Calculated properties

| Compound | Space group | System | Method | Remark | Result | lab value |
|---|---|---|---|---|---|---|
| monoclinic Sn3GeO4 | P2_1, No. 4 | -3% (010) biaxial strain | DFT-LDA | - | volume per atom 16 Å³/atom | - |
| HfTi3Si4 | P21/m | P21/m order with 40% unlike pairs | RPBE | doubtful: it includes the strain energy of another functional's geometry | ΔEf -0.7 eV/atom | - |
| tetragonal ZrMoRu2N2 | P4mm, No. 99 | - | DFT-LDA | - | volume per atom 12 Å³/atom | - |
| Ta2CN | Cm | - | MACE-MPA-0 (machine-learned potential) | - | volume per atom 11 Å³/atom | - |
| GaAlAs2 | P3m1 | - | GGA-PBEsol | - | K0 71 GPa | - |
| tetragonal PbVO2Se | P4/mmm, No. 123 | - | GGA-PBEsol | - | ρ 7.954 g cm⁻³; average nearest-neighbor distance ⟨dNN⟩ 2.230 Å; lattice parameter along the a axis 3.909 Å; lattice parameter c 5.044 Å; average V-site bond length (4 nearest neighbors) 1.954 Å | - |
| tetragonal NaLiAsPN4 | I-4, No. 82 | ε = +1.5% along [001], all other strain components zero | GGA-PBEsol | - | conduction-band effective mass 0.51 m_e | - |
| monoclinic AlInGa4P4As2 | Cm, No. 8 | -1% (100) biaxial strain | GFN1-xTB (tight binding) | - | strain energy 2.049 meV per atom; ⟨σ∥⟩ (tension positive) -1.457 GPa | - |
| monoclinic Y3Sc4N7 | C2/m, No. 12 | - | GGA-PBE | doubtful: the gap is so narrow that the bands may be crossed or inverted | calculated smallest valence-to-conduction band gap at the same k-point 0.716 eV | - |
| BaPbZr2O6 | Amm2 | - | GGA-PBE | without LO-TO splitting | highest optical phonon frequency at Γ 686 cm^-1 | - |
| trigonal In3AlGa2P3As3 | P31m, No. 157 | P31m ordering, 33% unlike pairs | MACE-MPA-0+D3(BJ) (machine-learned potential) | - | energy relative to the P31m ordering with 67% unlike pairs -0.690 meV per atom | - |
| β-GaSe | P63/mmc | - | HSE06@PBE | - | calculated smallest valence-to-conduction band gap at the same k-point 1.593 eV | smallest direct gap 1.97 eV (powder, diffuse reflectance) |
| monoclinic HfSnSe4 | P2/m, No. 10 | - | DFT-LDA | doubtful: it includes the strain energy of another functional's geometry | ΔEf -0.8 eV/atom | - |
| monoclinic Ag4SiCO6 | C2, No. 5 | - | GGA-PBE | - | conduction-band effective mass 0.55 m_e | - |
| orthorhombic FeCoF4 | Cmmm, No. 65 | uniaxially strained by -2.4% along [010] | GGA-PBE | doubtful; without LO-TO splitting | highest optical phonon frequency at Γ 449 cm^-1 | - |
| orthorhombic Nb2VN3 | Immm, No. 71 | - | GGA-PBEsol | - | lattice parameter along the a axis 3.031 Å; b-axis lattice constant 4.307 Å; lattice parameter c 9.096 Å; ρ 7.796 g cm⁻³; average nearest-neighbor distance ⟨dNN⟩ 2.116 Å | - |
| fcc platinum | - | - | r²SCAN | - | K0 273 GPa | bulk modulus 278.3 GPa (298 K, isothermal) |
| Ag2PdO2 | Immm | +3.6% biaxial strain in the (001) plane, other dimensions held | GGA-PBE | - | ⟨σ∥⟩ (tension positive) 7.256 GPa | - |
| tantalum(IV) selenide | - | ultrathin sheet, with the lattice vectors of MoSe2 | GGA-PBEsol | - | density of states within about 0.2 eV of the Fermi energy 0.970 states/eV per atom | - |
| trigonal ZnPb2SiO5 | P3m1, No. 156 | - | rev-vdW-DF2 | - | ρ 7.515 g cm⁻³; average nearest-neighbor distance ⟨dNN⟩ 2.069 Å; lattice parameter along the a axis 3.162 Å; lattice parameter c 15.01 Å; average Si-site bond length (6 nearest neighbors) 1.991 Å | - |
| monoclinic NaMnSn3O8 | Cm, No. 8 | - | r²SCAN | - | magnetic moment per atom 0.3 Bohr magnetons per atom | - |
| monoclinic Hf3Zr3N4 | C2/m, No. 12 | uniaxially strained by -1.5% along [001] | PET-OMAD-S (machine-learned potential) | - | volume per atom 14 Å³/atom | - |
| Sn5CdO6 | Pmm2 | +1% biaxial strain in the (001) plane | PBE+D3(BJ) | - | longest Cd–neighbour distance in the first coordination sphere 2.350 Å; perpendicular strain ε⊥ along the (001) normal -0.416 % | - |
| cubic yttrium hexaboride | Pm-3m, No. 221 | - | rSCAN | - | ΔEf -0.5 eV/atom | - |